First-principles data

GGA-PBEsol gives CoAl3 (space group #221) (-3% uniaxial strain along [111]) a cell volume per atom of 13.1 Å³ per atom.
PET-MAD-S 1.6 (machine-learned potential) gives Sc2TiSiO7 (space group Cm) (-3.6% biaxial strain in the (001) plane) a cell volume per atom of 11.8 Å³ per atom.
GGA-PBE predicts that RuCoNiSi6 (space group #156) has a cell volume per atom of 13.8 Å³ per atom.
GGA-PBE gives Sn2Ge3SiN8 (space group #6) (-1% biaxial strain in the (001) plane) a cell volume per atom of 13.4 Å³ per atom.
As measured, Nb (Im-3m) at ambient pressure has a volume of 17.98 Å³/atom (diffraction). GGA-PBE predicts that Nb (at 8 GPa) has a cell volume per atom of 17.4 Å³ per atom.
GGA-PBEsol gives In3PAs2 (space group #156) a cell volume per atom of 27.3 Å³ per atom.
GGA-PBE gives Sc7YN8 (space group C2/m) a cell volume per atom of 11.9 Å³ per atom.
As measured, LiNbO3 (R3c) has a volume of 10.61 Å³/atom (293 K, diffraction). SevenNet-l3i5 (machine-learned potential) predicts that ferroelectric LiNbO3 (space group #161) (started as Cc) has a cell volume per atom of 11.1 Å³ per atom.
MACE-MPA-0 (machine-learned potential) predicts that NaLaTi2O6 (space group #38) has a cell volume per atom of 12.0 Å³ per atom.
rigid-ion Morse (force field) gives Ba2ZrSnO6 (space group #123) (at 8 GPa) a cell volume per atom of 13.8 Å³ per atom.
DFT-LDA gives Fe3AlH (space group #221) a cell volume per atom of 9.3 Å³ per atom.
Experiment gives MgF2 (P42/mnm) at ambient pressure a volume of 10.88 Å³/atom (diffraction). r²SCAN gives fluorite-type MgF2 (space group Fm-3m) (at 16 GPa) a cell volume per atom of 8.9 Å³ per atom.
GGA-PBE predicts that La3TiAl2O9 (space group #123) (-1% uniaxial strain along [110]) has a cell volume per atom of 11.5 Å³ per atom.
GGA-PBE predicts that Cr4TiCN4 (space group #156) has a cell volume per atom of 8.5 Å³ per atom.
r²SCAN predicts that HfNb2N3 (space group #123) (at 3 GPa) has a cell volume per atom of 10.9 Å³ per atom.
SevenNet-l3i5+D3(BJ) (machine-learned potential) predicts that WSSe (space group #164) has a cell volume per atom of 18.2 Å³ per atom.
optB88-vdW gives ScInGaN3 (space group #44) (+1.2% biaxial strain in the (001) plane) a cell volume per atom of 14.4 Å³ per atom.
When PbF4 (I4/mmm) at ambient pressure is measured, the volume is 14.48 Å³/atom (diffraction). r2SCAN+D3(BJ) gives PbF4 (space group I4/mmm) (at 2 GPa) a cell volume per atom of 13.6 Å³ per atom.
When Fe (Im-3m) is measured, the volume is 11.73 Å³/atom (diffraction). MEAM (force field) predicts that Fe (space group I4/mmm) has a cell volume per atom of 11.7 Å³ per atom.
GGA-PBEsol predicts that Mg2Hg2S3Se (space group #156) has a cell volume per atom of 24.9 Å³ per atom.
GGA-PBEsol gives Cd2SeTe (space group #8) a cell volume per atom of 31.1 Å³ per atom.
PET-OMAD-S+D3(BJ) (machine-learned potential) gives HfPtSe4 (space group #10) (at 4 GPa) a cell volume per atom of 19.4 Å³ per atom.
Measurements on unstrained WSi2 (I4/mmm) find a volume of 13.48 Å³/atom (diffraction). PW91 gives C40 WSi2 (+2.4% biaxial strain in the (0001) plane) a cell volume per atom of 14.1 Å³ per atom.
rev-vdW-DF2 gives LaNiGa2 (space group #65) (at 9 GPa) a cell volume per atom of 18.3 Å³ per atom.